BaTiO3/BaSnO3 heterojunction, (001) orientation, at the in-plane lattice constant of PrScO3 / a dielectric-dependent hybrid + spin-orbit coupling / VBM of BaTiO3 relative to BaSnO3 0.911 eV / calculated Eg(BaTiO3) 3.13 eV / calculated Eg(BaSnO3) 3.55 eV
monocalcium aluminate [P21/m] / DFT (r2SCAN) / V/N 10.3 Å³ per atom; vs measured: CaAl2O4 (P21/c): volume = 12.73 Å³/atom (diffraction)
tetragonal TiAl3 (001) deposited on fcc Pd (100) / r2SCAN+rVV10 / work of separation W_sep 5.84 J m⁻² / shortest nearest-neighbor distance across the interface 2.51 Å / contact potential -0.897 eV
tetragonal Mo3B2 (100) deposited on orthorhombic ThS2 (001), lattice match 2 / r2SCAN+rVV10 with HSE06 band edges (remark: this method failed a lab check: a barrier's change between two metals on one substrate) / Ec − EF at the interface -0.115 eV / EF − Ev at the interface 1.76 eV